Compound, Space group, Theory, V/N [A^3/atom], experiment
rock-salt CaO, -, vdW-DF-cx, 14, "volume = 13.92 Å³/atom (300 K, diffraction)"
K1 O1 Rb1, "F-43m, No. 216", SevenNet-0 (machine-learned potential), 24, -